AuNaSe2Sr (No. 13) was studied in r²SCAN, where its formation energy equals -1.4 eV per atom.
Cs2GeP2 (No. 72) was studied in PBEsol+D3, where its formation energy equals -0.5 eV per atom.
Within HSE, CuMg6Zn (No. 139) (remark: doubtful: it includes the strain energy of another functional's geometry) is found to have a formation energy of 0.0 eV per atom.
Within r2SCAN+D3(BJ), Al2O6SnZn (No. 164) is found to have a formation energy of -2.4 eV per atom.
Within PET-OMAD-S+D3(BJ) (machine-learned potential), Mo2Se3Te (No. 187) is found to have a formation energy of -0.6 eV per atom.
As2Ga3InPSb (No. 25) was studied in HSE, where its formation energy equals -0.4 eV per atom.
Within PET-OMat-S (machine-learned potential), Ti2HfGa5 (I4mm) is found to have a formation energy of -0.3 eV per atom.
As2Ca2Sr (No. 164) was studied in GGA-PBEsol, where its formation energy equals -1.2 eV per atom.
Within PET-OMat-S+D3(BJ) (machine-learned potential), half-Heusler AsCoTi is found to have a formation energy of -0.9 eV per atom.
Ag2S3SnTeZn (No. 8) was studied in GGA-PBEsol, where its formation energy equals -0.3 eV per atom.
Within GGA-PBEsol, CdAlAsSe (R3m) is found to have a formation energy of -0.5 eV per atom.
Within GGA-PBEsol, BeSe (P42/mnm) is found to have a formation energy of -0.7 eV per atom.
Within HSE, Mo3Nb2 (No. 139) is found to have a formation energy of -0.1 eV per atom.
Within rev-vdW-DF2, ε-Ag3Sn (No. 59) (remark: doubtful: it includes the strain energy of another functional's geometry) is found to have a formation energy of 0.0 eV per atom. In the lab, it shows a formation enthalpy of -18.76 kJ/mol (298.15 K, solid-state EMF at 327-427 K).
Within GGA-PBEsol, LaNbS4 (No. 13) is found to have a formation energy of -1.4 eV per atom.
AlCuZr (No. 187) was studied in r²SCAN, where its formation energy equals -0.4 eV per atom.
Within r²SCAN, AsBaPd (No. 187) (remark: doubtful: it includes the strain energy of another functional's geometry) is found to have a formation energy of -1.0 eV per atom.
Pd2Ga2Al (P-3m1) was studied in RPA@r2SCAN, where its formation energy equals -0.7 eV per atom.
Hg3S4Zn (No. 121) was studied in MACE-MPA-0 (machine-learned potential), where its formation energy equals -0.3 eV per atom.
IrMoNb2 (No. 225) was studied in AM05, where its formation energy equals -0.3 eV per atom.
Within PET-MAD-S 1.6 (machine-learned potential), Fr2Na3I2Br3 (C2/m) is found to have a formation energy of -1.8 eV per atom.
Hf2PtS4Se2 (No. 156) was studied in vdW-DF3-opt1, where its formation energy equals -1.2 eV per atom.
Mg2CdSc6Zn3 (Cmmm) was studied in PET-MAD-S 1.6 (machine-learned potential), where its formation energy equals -0.3 eV per atom.
NV (No. 189) was studied in GGA-PBEsol, where its formation energy equals -1.2 eV per atom. In the lab, NV (B1, Fm-3m) shows a formation enthalpy of -217.3 kJ/mol, or -1.126 eV/atom.